DFT results

Q: What does DFT-r2SCAN give for the V_C^0 defect (next to 6 Ti) in trigonal TiNbAlC [No. 164] (supercell size: 32 atoms, reference: pure elements)?
A: The energy of formation is 3.32 eV.

Task: estimate the DFT-HSE06 result for the Sb_Mo defect (site 1 of 3) in rhombohedral WMo5N6 [No. 155] (substituted fraction x = 1/20).
Answer: density of states N(E) averaged over approximately EF ± 0.4 eV 0.373 states/eV per atom

Task: estimate the SevenNet-0 (machine-learned potential) result for a neutral Hf vacancy (site 2 of 2) in Hf4ZnC2Sb [P-6m2] (32-atom cell, from the pure elements).
Answer: energy of formation 3.64 eV

Task: estimate the LAK result for Sr3VPO8 [R3m].
Answer: harmonic mean of the directional hole effective masses 2.517 m₀

Q: What does DFT-PBEsol give for orthorhombic NdCoGe2 [No. 63]?
A: The magnetic moment is 0.81 Bohr magnetons per atom.

Q: What does HISS+SOC give for a (110) thin film of Zr4NbPd3 (~7 Å thick)?
A: The workfunction is 4.03 eV.

Task: estimate the DFT-r2SCAN result for the Ti_In defect in wurtzite indium monophosphide [No. 186] (substituted fraction x = 1/24).
Answer: net magnetic moment of the simulation cell (spin only) 1 μB and largest local magnetic moment (spin contribution) 0.778 μB

Q: What does DFT-HSE06 give for the Hf_In defect (site 2 of 2) in rhombohedral In2GaAs3 [No. 146] (substituted fraction x = 1/8)?
A: The theoretical widest gap in the density of states around EF is 0.808 eV and the theoretical energy separation between the highest filled and lowest empty states is 0.000 eV.

Q: What does DFT-r2SCAN give for the Mn_Cu defect in L21 HoCu2In (substituted fraction x = 1/16) (remark: doubtful: the cells may be in different spin or electronic states, so their differences needn't come from the stated change)?
A: The energy of substitution is -0.42 eV.

Task: estimate the DFT-r2SCAN result for the (010) face of orthorhombic CdHg4SSe4 [No. 44] (4.3-Å-thick slab).
Answer: mean nearest-neighbour distance 2.557 angstrom, vertical distance between the film's topmost and bottommost nuclei 2.797 angstrom and shortest interatomic contact 2.473 angstrom

Q: What does DFT-PBEsol give for the (110) face of tetragonal Hf2MnIr [No. 123] (6.7-Å-thick slab)?
A: The density of states N(E) averaged over approximately EF ± 0.2 eV is 0.924 states/eV per atom, the spin polarization near the Fermi level is -39.30 % and the largest local magnetic moment (spin contribution) is 2.429 μB.

Q: What does DFT-r2SCAN give for monoclinic Ga2SeSTe [No. 9]?
A: The density ρ is 4.574 g/cc, the mean nearest-neighbour distance is 2.387 angstrom, the lattice parameter a is 10.24 angstrom, the b is 10.20 angstrom, the length of lattice vector c is 7.207 angstrom and the lattice angle β of the conventional cell is 133.2 deg.

Q: What does r2SCAN+rVV10 give for TaFeTe2 [P3m1]?
A: The theoretical VBM–CBM gap is 0.00 eV.

Q: What does DFT-r2SCAN give for the (010) surface of Ag2CrGaF8 [Cmmm] (11.4 Å film)?
A: The conduction band minimum below the vacuum level is 4.30 eV.

Task: estimate the DFT-HSE06 result for the (11-20) face of trigonal TaNbW4 [No. 164] (6.8-Å-thick slab).
Answer: theoretical VBM–CBM gap 0.00 eV

Task: estimate the MS-B86bl result for orthorhombic MgZn2CdO4 [No. 47].
Answer: atomic volume 10.9 Å^3/atom

Task: estimate the HSE12s result for the V_Ga^0 defect in triclinic BiGaSe3 [No. 2] (30-atom simulation cell).
Answer: theoretical widest gap in the density of states around EF 0.950 eV, theoretical energy separation between the highest filled and lowest empty states 0.112 eV and largest local magnetic moment (spin contribution) 0.375 μB

Q: What does r2SCAN+D3(BJ) give for the V_Sn^0 defect (site 2 of 2) in trigonal ZrTiSn2Se8 [No. 156] (48-atom simulation cell)?
A: The average outward movement of the atoms coordinating the defect site is -0.085 angstrom and the largest displacement of a host atom is 0.109 angstrom.

Task: estimate the r2SCAN-L result for the Sn_Zr defect (site 1 of 2) in trigonal Zr2Ti3NbN6 [No. 156] (substituted fraction x = 1/8).
Answer: density of states N(E) averaged over approximately EF ± 0.4 eV 0.406 states/eV per atom

Task: estimate the N12 result for orthorhombic PtSn4 [No. 68].
Answer: theoretical VBM–CBM gap 0.00 eV
Measurements on it find a band gap of 0 eV (orthorhombic PtSn4 type, metallic, no gap).

Q: What does BEEF-vdW give for an atomically thin sheet of monoclinic ZrTiS4 [No. 10] (thickness of 2 layers)?
A: The cleavage energy Ecl is 0.23 J/m².

Task: estimate the PET-OMat-S (machine-learned potential) result for tetragonal TaW4Ir5 [No. 123].
Answer: G_VRH 163.9 GPa, E_Hill 417.9 GPa, elastic modulus C11 610.2 GPa, elastic modulus C12 98.93 GPa, elastic modulus C13 205.2 GPa and elastic modulus C33 553.8 GPa

Task: estimate the SevenNet-0 (machine-learned potential) result for the V_Sc^0 defect (13-fold site) in tetragonal Sc3Co2Ga [No. 123] (supercell size: 24 atoms, reference: pure elements).
Answer: energy of formation 2.49 eV

Q: What does DFT-r2SCAN give for tetragonal Sr2ZnGa4Ge3 [No. 115]?
A: The density of states N(E) averaged over approximately EF ± 0.4 eV is 0.251 states/eV per atom.